DFT results

r2SCAN0 gives ordered MgGeP1.5As0.5 [Pm] (-1% uniaxial strain along [001]) a volume of 22.4 Å³/atom.
PBEsol predicts that EuMg5 [C2/m] has a volume of 25.0 Å³/atom. Experimentally, EuMg5 (P63/mmc) has a volume of 28.07 Å³/atom (diffraction).